First-principles data

| crystal | space group | case | theory | remark | result | observed |
|---|---|---|---|---|---|---|
| rock-salt YN | Fm-3m | - | DFT (r2SCAN) | - | volume 15 Å³ per atom | volume = 14.65 Å³/atom (diffraction) |
| C2/m NbSb2(20-1)/P-3m1 SrMg2N2(10-11) interface, fit 2 | - | - | r2SCAN+rVV10 | this method failed a lab check: work of separation | interfacial work of separation 0.768 J/m^2 | - |
| Hf3Ti/amorphous HfO2 interface | - | - | DFT (r2SCAN) | a learned potential made the glass; this method failed a lab check: effective work function on HfO₂ | EWF 3.62 eV | - |
| R3m ZrCl2(0001) on a Pm-3m CsPbBr3(110) substrate | - | - | r2SCAN+rVV10 with HSE06 band edges | - | valence band discontinuity ΔEv (positive if higher in ZrCl2) 0.976 eV; conduction band discontinuity ΔEc (positive if higher in ZrCl2) 1.32 eV | - |
| P-3m1 SnS2(0001) on P63/mmc BN(0001) | - | - | r2SCAN+rVV10 | - | interfacial work of separation 0.292 J/m^2; shortest nearest-neighbor distance across the interface 3.39 angstrom; potential step due to the interface dipole 0.190 eV | - |
| P63/mmc Lu(10-11)/Cmc21 Ag2GeS3(100) stack | - | - | r2SCAN+rVV10 with HSE06 band edges | this method failed a lab check: a barrier's change between two metals on one substrate | n-type Schottky barrier 0.538 eV; p-type Schottky barrier 1.08 eV | - |
| Fm-3m LaTe(100)/Fddd BaAu2P4(001) interface | - | - | r2SCAN+rVV10 | - | shortest nearest-neighbor distance across the interface 2.81 angstrom | - |
| Cu2TeCl | P4mm | (001) surface | r2SCAN+rVV10 | - | surface energy σ 0.1 J/m^2 | - |
| P63/mmc VP(10-10)/Fm-3m Cu(111) interface | - | - | r2SCAN+rVV10 | - | interfacial work of separation 2.57 J/m^2; shortest nearest-neighbor distance across the interface 2.20 angstrom; contact potential -0.0249 eV | - |
| Fm-3m Pd(110)/F-43m SiC(110) interface, fit 2 | - | - | r2SCAN+rVV10 | - | shortest nearest-neighbor distance across the interface 2.16 angstrom; potential step due to the interface dipole -0.367 eV | - |
| BeTe(001)–TiGe2 interface | - | - | DFT (r2SCAN) | - | interfacial energy 0.957 J/m^2 | - |
| Fm-3m Ni(111)/P63/mmc Ta4AlC3(0001) interface | - | - | r2SCAN+rVV10 | - | interfacial work of separation 5.41 J/m^2; shortest nearest-neighbor distance across the interface 2.44 angstrom; contact potential 0.222 eV | - |
| β-AlxIn1−xGaO3 (x = 0.5)/β-AlInxGa1−xO3 (x = 0.5), pseudomorphic on β-AlIn0.5Ga0.5O3(010) | - | - | a dielectric-dependent hybrid+SOC | - | conduction band discontinuity ΔEc (positive if higher in β-AlIn0.5Ga0.5O3) 0.164 eV; theoretical band gap of β-Al0.5In0.5GaO3 4.69 eV; theoretical band gap of β-AlIn0.5Ga0.5O3 5.14 eV | - |
| cobalt(II) telluride | P63/mmc | - | DFT (r2SCAN) | - | volume 19 Å³ per atom | - |
| F-43m ScNiBi(100)/P-3m1 Mg3Sb2(10-11) interface | - | - | r2SCAN+rVV10 | - | interfacial work of separation 1.34 J/m^2; shortest nearest-neighbor distance across the interface 2.40 angstrom; potential step due to the interface dipole 0.624 eV | - |
| Fd-3m Si(110) on a F-43m GaAs(100) substrate, fit 2 | - | - | r2SCAN+rVV10 with HSE06 band edges | - | valence band discontinuity ΔEv (positive if higher in Si) 0.120 eV; conduction band discontinuity ΔEc (positive if higher in Si) -0.0701 eV | the interface of Si with GaAs: valence band offset = 0.05 eV (in size, GaAs layer deposited on Si, strain state unknown), conduction band offset = 0.19 eV (GaAs's edge is the higher, (110) face, amorphous Si on GaAs(110), photoemission) |
| BaPdO3 | Pm-3m | - | DFT (r2SCAN) | - | misfit strain for the best symmetry-preserving match to SrTiO3(001) 3.7 %; minimal coincident interface area (MCIA) with SrTiO3(001) at 2% tolerance 153 Å²; lattice mismatch strain with SrTiO3(001) for the best simple match that retains symmetry 3.73 %; misfit strain for the best simple lattice match to SrTiO3(001) 3.7 % | - |
| R-3m B(11-20) on Pm-3m BaSnO3(110) | - | - | r2SCAN+rVV10 with HSE06 band edges | - | valence band discontinuity ΔEv (positive if higher in B) 3.18 eV; conduction band discontinuity ΔEc (positive if higher in B) 2.65 eV | - |
| P4/mmm MnIr(101)/Pm-3m Fe4N(111) interface | - | - | r2SCAN+rVV10 | - | interfacial work of separation 4.83 J/m^2; shortest nearest-neighbor distance across the interface 2.51 angstrom; contact potential 0.238 eV | - |
| Fm-3m NbN(100)/Cmc21 BaZnF4(010) interface | - | - | r2SCAN+rVV10 | this method failed a lab check: work of separation | interfacial work of separation 0.503 J/m^2 | - |
| Fm-3m SrS(100) on an I4/mmm Ba3In2O6(001) substrate, fit 2 | - | - | r2SCAN+rVV10 with HSE06 band edges | - | valence band discontinuity ΔEv (positive if higher in SrS) 0.805 eV; conduction band discontinuity ΔEc (positive if higher in SrS) 2.11 eV | - |
| Fm-3m Cu(111)/Fm-3m TbTe(100) interface | - | - | r2SCAN+rVV10 | - | interfacial work of separation 1.64 J/m^2; shortest nearest-neighbor distance across the interface 2.74 angstrom; contact potential 1.55 eV | - |
| P-421c Pd4S(001) on Ia-3 Dy2O3(110) | - | - | r2SCAN+rVV10 | this method failed a lab check: work of separation | interfacial work of separation 1.57 J/m^2 | - |
| C2/m Sc2Si2O7(110) on Fd-3m Si(100), fit 2 | - | - | r2SCAN+rVV10 with HSE06 band edges | - | valence band discontinuity ΔEv (positive if higher in Sc2Si2O7) -4.43 eV; conduction band discontinuity ΔEc (positive if higher in Sc2Si2O7) 0.839 eV | - |